Within PET-OMat-S (machine-learned potential), cubic gold in Im-3m is found to have a volume of 18.0 Å³/atom. When Au (Fm-3m) is measured, the volume is 16.96 Å³/atom (diffraction).

hexagonal Ti-Pd-Al compound TiPd2Al in P6_3/mmc was studied in GGA-PBEsol, where its E_f equals -0.69 eV/atom.

RuNiPt4 in Amm2 was studied in r²SCAN, where its density of electronic states g(E) within roughly 0.4 eV on either side of the Fermi level equals 1.003 states/eV per atom, its near-EF spin polarization equals -7.94 % and its max. atomic spin moment ms equals 1.462 μ_B.

PdAuSn8 in C222 (1 + 1 superlattice) was studied in r²SCAN, where its average nearest-neighbor distance around Pd (CN = 8) equals 2.809 Å.

Within vdW-DF2, cubic Ti-Ru-Ir compound Ti2RuIr in Fm-3m (remark: doubtful: it includes the strain energy of another functional's geometry) is found to have an E_f of -0.74 eV/atom.

Within WC, hexagonal Rh-Ir compound Rh3Ir in P6_3/mmc is found to have a density of electronic states g(E) within roughly 0.4 eV on either side of the Fermi level of 1.529 states/eV per atom.

tetragonal GaInFe2Ru2Cr2 in P-4m2 (superlattice with 1/1 periodicity) was studied in SevenNet-0 (machine-learned potential), where its volume equals 13.7 Å³/atom.

Within MACE-MPA-0 (machine-learned potential), tetragonal potassium titanium chloride (K2TiCl5) in P4/mmm is found to have a single-crystal elastic constant C44 of 1.19 GPa, a highest Gamma-point phonon wavenumber of the calculated cell of 329.7 1/cm and a ν_VRH of 0.364.

Within PET-OMat-S (machine-learned potential), HfTaSi in Pnma is found to have a volume of 17.7 Å³/atom.

Within r2SCAN+D3(BJ), a 2D sheet of GaInSSe2 (bilayer, 0° twist, Se atop In) is found to have a calculated bandgap of 0.00 eV.

Within MS-B86bl, WPtPd in Imm2 is found to have a density of electronic states g(E) within roughly 0.4 eV on either side of the Fermi level of 0.527 states/eV per atom.

powellite (calcium molybdenum oxide) was studied in r²SCAN, where its volume equals 13.0 Å³/atom. As measured, CaMoO4 (I41/a) has a volume of 12.99 Å³/atom (298 K, diffraction).

cubic PtGeSe in P2_13 was studied in r²SCAN, where its E_f equals -0.60 eV/atom.

hexagonal Ag-Ni-In compound AgNiIn2 in P-6m2 was studied in SOGGA, where its volume equals 17.6 Å³/atom.

Within rVV10, 1T-chromium ditelluride is found to have an E_f of -0.13 eV/atom.

Within SevenNet-0 (machine-learned potential), rhombohedral strontium lead tin oxide (Sr3Pb3Sn2O2) in R-3m (superlattice with 2/2 periodicity) is found to have an E_f of -0.99 eV/atom.